Simulation summary

Calculations on HfSi2CGe2 (Cm) with DFT-PBE (remark: doubtful) yield an electronic DOS in a window of about ±0.2 eV centered on the Fermi energy of 0.353 states/eV per atom.
Calculations on ordered GaP₀.₂₅As₀.₇₅ (P3m1, trigonal) (in the unit cell of In₄PAs₃) with DFT-HSE06 yield a calculated bandgap of 0.0 eV. As measured, GaP0.25As0.75 (alloy, F-43m) has a band gap of 1.72 eV (film, photoluminescence).
Calculations on ScLaTiAlO₆ (R3, rhombohedral) with DFT-r2SCAN yield a net spin moment of 0.1 μB per atom.
With DFT-PBEsol, we obtain for a two-dimensional crystal of SnBiSbTe₄ (uniaxial strain of +3% in the sheet plane, transverse to the shortest primitive vector, no Poisson relaxation) a calculated bandgap of 0.5 eV.
Calculations on MnS (P63/mmc) with PW91 yield a largest local spin magnetic moment μ_spin of 2.847 μB. In experiments on MnS (α, Fm-3m), the ordered moment is 5 μB (for Mn, 4.2 K).
With HSE06@PBE, we obtain for zincblende GaN (F4̄3m, cubic) a calculated direct gap E_g,dir of 3.023 eV. Measurements on it find a band gap of 3.3 eV (cubic).
With DFT-PBE, we obtain for Sr₂OBr₂ (Cmmm, orthorhombic) a calculated direct gap E_g,dir of 3.654 eV.
With r2SCAN+D3(BJ), we obtain for Mg₃Sb₂ (P3̄m1, trigonal) a V/N of 26 Å^3/atom. When it is measured, the volume is 26.18 Å³/atom (diffraction).